Within GGA-PBEsol, CdSe4Y2 (space group No. 156) (under 1.5 GPa pressure) is found to have a unit-cell edge length a of 4.611 Å, a c of 12.04 Å, a density ρ of 4.542 g/cm³, a mean NN distance of 2.616 Å and a minimum pair distance r_min around Cd sites of 2.503 Å.

PrMn6Ge4Si2 (space group P6/mmm) was studied in GGA-PBE, where its unit-cell edge length a equals 5.179 Å and its c equals 8.179 Å.

DyMn2P2 (space group No. 15) was studied in GGA-PBE, where its unit-cell edge length a equals 9.652 Å, its unit cell dimension b equals 5.490 Å, its c equals 7.690 Å and its cell angle beta (conventional cell) equals 128.3 deg.

In experiments on Ba2Ge4Ni5 (C2/m), a = 12.523, b = 4.056, c = 9.503 Å (on the paper's own axes). Within r²SCAN, Ba2Ge4Ni5 (space group No. 12) (+1.6% biaxial strain parallel to (010)) is found to have a unit-cell edge length a of 12.67 Å, a unit cell dimension b of 3.999 Å, a c of 9.692 Å, a density ρ of 6.612 g/cm³, a mean NN distance of 2.518 Å and a shortest center-to-vertex distance in the Ba coordination polyhedron of 3.392 Å.

Within GGA-PBE, La3Co13B2 (space group P6/mmm) is found to have a unit-cell edge length a of 5.109 Å and a c of 10.74 Å.

MgCo2Sn2S2 (space group C2/m) (-4.5% biaxial strain in the (001) plane) was studied in GGA-PBE, where its unit-cell edge length a equals 8.996 Å, its unit cell dimension b equals 5.420 Å, its c equals 5.614 Å, its density ρ equals 6.228 g/cm³, its mean NN distance equals 2.397 Å and its shortest center-to-vertex distance in the Sn coordination polyhedron equals 2.626 Å.

Dy12Co2In3 (space group I4/mmm) was studied in GGA-PBE, where its unit-cell edge length a equals 9.599 Å and its c equals 10.06 Å.

Within GGA-PBEsol, Mg3O5Zn2 (space group No. 12) (uniaxial strain ε = -3% along [001]) is found to have a unit-cell edge length a of 9.925 Å, a unit cell dimension b of 3.019 Å, a c of 7.109 Å, a density ρ of 5.037 g/cm³, a mean NN distance of 2.096 Å and a shortest center-to-vertex distance in the O coordination polyhedron of 2.081 Å.

AlAs2Ga (space group No. 21) (+1.5% biaxial strain parallel to (010)) was studied in GGA-PBE, where its unit-cell edge length a equals 5.836 Å, its unit cell dimension b equals 17.02 Å, its c equals 5.838 Å, its density ρ equals 4.235 g/cm³, its mean NN distance equals 2.500 Å and its shortest center-to-vertex distance in the As coordination polyhedron equals 2.496 Å.

In experiments on Co2GeMn (Fm-3m), a = 5.743 Å (Heusler). Within GGA-PBEsol, Co2GeMn (space group No. 225) is found to have a unit-cell edge length a of 5.653 Å, a density ρ of 9.024 g/cm³ and a mean NN distance of 2.448 Å.

Within PBE+U, Ca2VOF6 (space group Cc) is found to have a unit-cell edge length a of 11.30 Å, a unit cell dimension b of 8.736 Å, a c of 6.971 Å and a cell angle beta (conventional cell) of 123.3 deg.

Within GGA-PBEsol, C2Cd2Mo (space group No. 44) is found to have a unit-cell edge length a of 3.056 Å, a unit cell dimension b of 8.141 Å, a c of 7.251 Å, a density ρ of 6.348 g/cm³ and a mean NN distance of 2.142 Å.

CdO3Zn2 (space group No. 8) (uniaxial strain ε = -1.5% along [100]) was studied in GGA-PBEsol, where its unit-cell edge length a equals 11.98 Å, its unit cell dimension b equals 3.346 Å, its c equals 8.104 Å, its density ρ equals 6.141 g/cm³, its mean NN distance equals 2.001 Å and its shortest center-to-vertex distance in the Zn coordination polyhedron equals 1.949 Å.

In the lab, unstrained CuAlO2 (P63/mmc) shows a = 2.858, c = 11.293 Å (diffraction). In the lab, unstrained CuAlO2 (delafossite, R-3m) shows a density of 5.06 g/cm³. Within GGA-PBEsol, 2H delafossite copper aluminum dioxide (+1.2% biaxial strain parallel to (0001)) is found to have a unit-cell edge length a of 2.885 Å, a c of 11.24 Å, a density ρ of 5.023 g/cm³, a mean NN distance of 1.871 Å, a shortest center-to-vertex distance in the Cu coordination polyhedron of 1.854 Å and a longest Cu–neighbour distance in the first coordination sphere of 1.854 Å.

CN3Zr4 (space group No. 65) was studied in GGA-PBE, where its unit-cell edge length a equals 6.545 Å, its unit cell dimension b equals 9.249 Å, its c equals 3.272 Å, its density ρ equals 7.025 g/cm³, its mean NN distance equals 2.304 Å and its shortest center-to-vertex distance in the N coordination polyhedron equals 2.312 Å.

In experiments on unstrained K4ZnP2 (R-3m), a = 5.664 Å (single crystal, single-crystal X-ray diffraction). Within GGA-PBEsol, K4ZnP2 (space group R-3m) (-0.5% biaxial strain in the (0001) plane) is found to have a unit-cell edge length a of 5.549 Å, a c of 25.96 Å, a density ρ of 2.041 g/cm³, a mean NN distance of 2.806 Å, a shortest center-to-vertex distance in the K coordination polyhedron of 3.212 Å and a longest K–neighbour distance in the first coordination sphere of 3.864 Å.

Li2CuTlAs2 (space group R3m) (at 10 GPa) was studied in GGA-PBEsol, where its unit-cell edge length a equals 4.079 Å, its c equals 20.49 Å, its density ρ equals 7.285 g/cm³ and its mean NN distance equals 2.427 Å.

Experimentally, FeAl (Pm-3m) has a = 2.909 Å (CsCl type) and a density of 5.56 g/cm³. FeAl (iron monoaluminide) (space group No. 221) was studied in GGA-PBEsol, where its unit-cell edge length a equals 2.846 Å, its density ρ equals 5.966 g/cm³, its mean NN distance equals 2.465 Å, its shortest center-to-vertex distance in the Al coordination polyhedron equals 2.465 Å and its longest Al–neighbour distance in the first coordination sphere equals 2.465 Å.

Within r²SCAN, C2TaTi (space group No. 10) (uniaxial strain ε = +0.75% along [001]) is found to have a unit-cell edge length a of 5.383 Å, a unit cell dimension b of 3.113 Å, a c of 7.688 Å, a density ρ of 9.778 g/cm³, a mean NN distance of 2.180 Å and a shortest center-to-vertex distance in the Ti coordination polyhedron of 2.168 Å.

Within PBE+D3(BJ), MoSSe (space group No. 187) (+0.8% biaxial strain parallel to (0001)) is found to have a unit-cell edge length a of 3.236 Å, a c of 12.36 Å, a density ρ of 6.131 g/cm³, a mean NN distance of 2.470 Å, a shortest center-to-vertex distance in the Se coordination polyhedron of 2.520 Å and a longest Se–neighbour distance in the first coordination sphere of 2.520 Å.

Within GGA-PBE, Al3As2Sb (space group No. 156) (-4.5% biaxial strain parallel to (0001)) is found to have a unit-cell edge length a of 3.983 Å, a c of 10.47 Å, a density ρ of 4.068 g/cm³, a mean NN distance of 2.476 Å, a shortest center-to-vertex distance in the As coordination polyhedron of 2.454 Å and a longest As–neighbour distance in the first coordination sphere of 2.479 Å.

Within GGA-PBEsol, WMoGe2Si2 (space group Cm) is found to have a unit-cell edge length a of 8.006 Å, a unit cell dimension b of 4.601 Å, a c of 9.201 Å, a density ρ of 9.430 g/cm³, a mean NN distance of 2.614 Å and a cell angle beta (conventional cell) of 90.01 deg.

Within GGA-PBE, CdNa4Tl3 (space group No. 115) is found to have a unit-cell edge length a of 5.340 Å, a c of 7.670 Å, a density ρ of 6.206 g/cm³, a mean NN distance of 3.275 Å, a shortest center-to-vertex distance in the Cd coordination polyhedron of 3.263 Å and a longest Cd–neighbour distance in the first coordination sphere of 3.280 Å.

Within GGA-PBE, CrFeCN (space group P3m1) (-1.6% biaxial strain in the (0001) plane) is found to have a unit-cell edge length a of 3.260 Å, a c of 4.167 Å, a density ρ of 5.794 g/cm³, a mean NN distance of 1.890 Å and a shortest center-to-vertex distance in the N coordination polyhedron of 1.883 Å.